First-principles data

Q: What does LDA give for HfSnSi2O8 (Immm) (remark: doubtful: it includes the strain energy of another functional's geometry)?
A: The E_f is -2.84 eV/atom.

Q: What does PET-OMAD-S (machine-learned potential) give for In2 Na3 S6 Y1 (C2/m)?
A: The E_f is -1.22 eV/atom.

Q: What does PBE give for Br3 Cs2 I3 Sn1 (Fmm2)?
A: The E_f is -1.20 eV/atom.

Task: estimate the PBEsol result for InAlS3 (R32).
Answer: E_f -0.83 eV/atom

Q: What does PBEsol give for As1 P1 Pt10 Tl2 (Pmmm)?
A: The E_f is -0.20 eV/atom.

Q: What does PBEsol give for L10 iron platinum?
A: The E_f is -0.21 eV/atom.
Experiment gives it a formation enthalpy of -45.9 kJ/mol (give or take 0.02).

Q: What does SevenNet-0 (machine-learned potential) give for a sheet of Br2 Co1 Cr1 S2 (Pmm2) (1 layer) (remark: doubtful: it includes the strain energy of another functional's geometry)?
A: The E_f is -0.59 eV/atom.

Task: estimate the MACE-MPA-0 (machine-learned potential) result for Al1 Ga4 In3 P8 (Pm).
Answer: E_f -0.36 eV/atom